Within r²SCANh, TlLuO<sub>2</sub> in #166 is found to have a net moment of 0.0 μB per atom.
PdPtI4 in R32 was studied in HSE06+D3, where its energy of formation equals -0.1 eV per atom.
Within HSE06, Sb2O3 in Pccn is found to have a computed band gap of 2.9 eV. In experiments on Sb2O3 (Pccn), the optical gap is 3.32 eV (taking the transition as direct, at an unstated temperature, by diffuse reflectance, on a powder).
Within r²SCAN, Cs<sub>3</sub>K<sub>2</sub>Au<sub>5</sub> in #166 is found to have a volume of 36 Å³ per atom.
Li2MnTeO6 in R3 was studied in r²SCAN+U, where its net moment equals 0.0 μB per atom.
La<sub>2</sub>BrCl<sub>2</sub> in #12 was studied in r²SCAN with spin-orbit coupling, where its spin splitting at the valence edge in r2SCAN equals 0.000 meV, its Rashba coefficient of the valence edge in r2SCAN equals 0.00 eV Å, its spin splitting at the conduction edge in r2SCAN equals 0.000 meV, its Rashba coefficient of the conduction edge in r2SCAN equals 0.00 eV Å and its valley splitting of the valence edge in r2SCAN equals 0.000 meV.
Within r²SCAN, Ni<sub>2</sub>MnSi in #139 is found to have a shear modulus of 57 GPa and a Young's modulus of 156 GPa.
CrVO5 in Pnma was studied in r²SCAN+rVV10, where its largest atomic moment equals 0.76 μB, its magnetisation equals 0.14 T and its lead of parallel spins over the best other order equals 0.6 meV per magnetic atom.
Within r²SCAN, Ni<sub>3</sub>Zn in #194 is found to have a volume of 11 Å³ per atom.
Tl3SbS3 in R3m was studied in r²SCAN, where its electronic permittivity by r2SCAN equals 9.05.
KSr<sub>3</sub>GeCl<sub>3</sub> in #221 was studied in HSEsol, where its net moment equals 0.0 μB per atom.
Within r²SCAN, RhCdPb in #62 is found to have a density of 11.45 g/cm³, an energy above competing phases of 56 meV/atom, a cohesive energy of 3.21 eV/atom and a states at Fermi level of 0.44 per eV per atom.
CePtAu in #12 was studied in r²SCAN+rVV10 (remark: the magnetic order is undecided), where its net moment equals 0.0 μB per atom.
Within r²SCAN+D4, ZrCl<sub>2</sub> in #148 is found to have a volume of 24 Å³ per atom. Experiment gives ZrCl2 (R3m) a volume of 21.33 Å³/atom (diffraction).
K<sub>3</sub>Ni<sub>2</sub>Cl<sub>2</sub>F<sub>5</sub> in #139 was studied in r²SCAN, where its net moment equals 0.0 μB per atom.
La<sub>2</sub>MnVO<sub>6</sub> in #12 was studied in r²SCAN+U, where its computed least direct gap equals 0.58 eV.
Within r²SCAN+rVV10, As<sub>2</sub>Te in #164 is found to have a computed band gap of 0.0 eV.
Within PBE, Ba<sub>2</sub>ErInSe<sub>3</sub>S<sub>2</sub> in #36 is found to have a density of 5.42 g/cm³ and an energy above competing phases of 21 meV/atom.
MgGa<sub>2</sub>Te<sub>4</sub> in #82 was studied in an optimally tuned hybrid (PBE-based, with a spin-orbit correction), where its computed excess of the least direct gap over the band gap, by the optimally tuned hybrid equals 0.26 eV.
Within learned potential, on a structure that it relaxed and DFT didn't, the (001) facet of Li<sub>3</sub>NiO<sub>4</sub> in #92 is found to have an adsorption energy of H by a learned potential, on a structure that it relaxed and DFT didn't of -2.71 eV.
Within r²SCAN, LuCd<sub>2</sub> in #191 is found to have a shear modulus of 36.3 GPa and a Young's modulus of 92 GPa.
CaCrSiO<sub>5</sub> in #15 was studied in r²SCAN+U (remark: the magnetic order is undecided), where its net moment equals 0.2 μB per atom.
CuBeGeO<sub>4</sub> in #49 was studied in r²SCAN, where its density equals 4.70 g/cm³ and its cohesive energy equals 5.03 eV/atom.
LiCo<sub>2</sub>S<sub>2</sub> in #115 was studied in r²SCAN (remark: the magnetic order is undecided), where its largest atomic moment equals 2.22 μB, its magnetisation equals 0.00 T, its size of the spin polarisation at Fermi level equals 0.0 % and its lead of parallel spins over the best other order equals -3 meV per magnetic atom.
MoPt3 in Pmmn (compare: mixture) was studied in BEEF-vdW against the same mixture, where its energy in BEEF-vdW above the mixture of its competing phases equals 20 meV per atom.
Within r²SCAN, half-Heusler LiMgP in #216 is found to have a density of 1.93 g/cm³, an energy above competing phases of -90 meV/atom and a cohesive energy of 3.13 eV/atom.
CdSc<sub>2</sub>Se<sub>4</sub> in #164 (non-spin-polarized) was studied in r²SCAN+rVV10, where its volume equals 26 Å³ per atom.
Within r²SCAN+U, Fe<sub>4</sub>O<sub>5</sub> in #63 is found to have an energy of formation of -1.5 eV per atom.
Within HSE06, BaReO3N in P41 is found to have a computed band gap of 4.4 eV.
Within PET-MAD, harmonic (on a structure that the potential relaxed and DFT didn't), Na<sub>4</sub>TiS<sub>4</sub> in #114 is found to have a lowest optical phonon at Γ (negative if imaginary) by a learned potential of 55 cm⁻¹, a highest phonon at Γ without the LO shift by a learned potential of 429 cm⁻¹, a lowest phonon among the waves that double the cell (negative if imaginary) by a learned potential of -12 cm⁻¹ and a top of the phonon spectrum by a learned potential of 447 cm⁻¹.
KPt<sub>2</sub>AlO<sub>6</sub> in #12 was studied in r²SCAN+rVV10, where its computed least direct gap equals 2.94 eV.
Within HSE06, Li<sub>2</sub>PtI<sub>6</sub> in #148 is found to have a computed band gap of 1.7 eV.